With PET-OMat-S (machine-learned potential), we obtain for CoPdSi4 (space group P4/mmm, no. 123) a volume of 14.3 Å³ per atom.
Calculations on V4Ru8Ga3Si (space group Pmmm, no. 47) ([010] axis strained uniaxially by -1%) with DFT (PBEsol) yield a volume of 13.1 Å³ per atom.
Calculations on ZnIn2 (space group Fm-3m, no. 225) with hybrid DFT (HSE06) yield a volume of 24.0 Å³ per atom.
Calculations on AsN2F5 (space group Immm) with rev-vdW-DF2 (remark: doubtful: two programs disagree under rev-vdW-DF2) yield a volume of 15.7 Å³ per atom.
With GFN1-xTB (tight binding), we obtain for In2AlBP4 (space group Amm2, no. 38) a volume of 21.4 Å³ per atom.
With DFT (r2SCAN), we obtain for Zn6STeSe4 (space group C2/m) a volume of 19.3 Å³ per atom.
With DFT-LDA, we obtain for Ge3Sn2SeTe4 (space group Imm2, no. 44) a volume of 26.9 Å³ per atom.
Calculations on Hf4InGa (space group Cmmm, no. 65) ([010] axis strained uniaxially by +2.4%) with DFT (PBEsol) yield a volume of 20.4 Å³ per atom.
With vdW-DF2, we obtain for NiBr3 (space group R-3c) a volume of 26.0 Å³ per atom.
Calculations on HgZn3SSe3 (space group Cm, no. 8) (+2.4% biaxial strain parallel to (001)) with DFT (r2SCAN) yield a volume of 23.9 Å³ per atom.
Calculations on InBi (space group P4/nmm, no. 129) (+0.8% biaxial strain parallel to (110)) with DFT (r2SCAN) yield a volume of 31.8 Å³ per atom. When unstrained InBi (P4/nmm) is measured, the volume is 29.88 Å³/atom (diffraction).
Calculations on AgPtCu2 (space group P2/c, no. 13) (+2% biaxial strain parallel to (001)) with EAM (force field) yield a volume of 14.0 Å³ per atom.
Calculations on CTe2 (space group Pbcn) with SCAN+rVV10 yield a volume of 33.9 Å³ per atom.
With SevenNet-0 (machine-learned potential), we obtain for Ga4Al3P3Sb4 (space group R3m, no. 160) a volume of 25.8 Å³ per atom.
Calculations on zinc-blende InSb (space group F-43m) with DFT (PBEsol) yield a volume of 34.6 Å³ per atom. Experimentally, it has a volume of 33.85 Å³/atom (diffraction).
With DFT (r2SCAN), we obtain for Sr2Ag2CuO2Se2 (space group I4/mmm, no. 139) a volume of 18.2 Å³ per atom.
Calculations on GdAgOTe (space group P4/nmm, no. 129) with MACE-MPA-0 (machine-learned potential) yield a volume of 21.2 Å³ per atom.
Calculations on Mg2YSbO6 (space group R3, no. 146) with hybrid DFT (HSE06) yield a volume of 11.6 Å³ per atom.
With HSE06+D3, we obtain for YOI (space group R-3m, no. 166) a volume of 23.7 Å³ per atom.
Calculations on PuB12 (space group Fm-3m, no. 225) ([001] axis strained uniaxially by +2%) with MACE-MPA-0 (machine-learned potential) yield a volume of 8.1 Å³ per atom.
Calculations on AgLi2IrH6 (space group P-3m1, no. 164) (-1% biaxial strain parallel to (0001)) with DFT (PBEsol) yield a volume of 10.1 Å³ per atom.
With DFT (PBEsol), we obtain for HfZrTi2N4 (space group R3m, no. 160) (at 6 gigapascals) a volume of 10.3 Å³ per atom.
With r2SCAN+rVV10, we obtain for InBi4Se7 (space group P-3m1, no. 164) a volume of 28.4 Å³ per atom.
Calculations on NbV2S5Se (space group P3m1, no. 156) with r2SCAN+rVV10 yield a volume of 18.6 Å³ per atom.
Calculations on BaPbTi2O6 (space group Amm2, no. 38) ([010] axis strained uniaxially by +0.8%) with SCAN yield a volume of 12.7 Å³ per atom.
With DFT (PBEsol), we obtain for MoIrCo6 (space group P4/mmm, no. 123) a volume of 11.2 Å³ per atom.
With DFT (PBEsol), we obtain for Sr2Ca3Ir2 (space group C2/m, no. 12) a volume of 28.1 Å³ per atom.
Calculations on LiSbO2 (space group P4/nmm) with HSE06+D3 yield a volume of 13.0 Å³ per atom.
With DFT (r2SCAN), we obtain for Pd6NiBi (space group P4/mmm) (+1% uniaxial strain along [001]) (remark: doubtful) a volume of 15.7 Å³ per atom.
With PET-OMat-S (machine-learned potential), we obtain for Ir2NiCuAl6 (space group Amm2, no. 38) a volume of 13.9 Å³ per atom.
Calculations on Mg3Ag2P2S (space group P4/mmm, no. 123) with DFT (r2SCAN) yield a volume of 17.9 Å³ per atom.
With HSE06+D3(BJ), we obtain for C6H8I4Hg2N2 (space group P-1, no. 2) a volume of 17.2 Å³ per atom.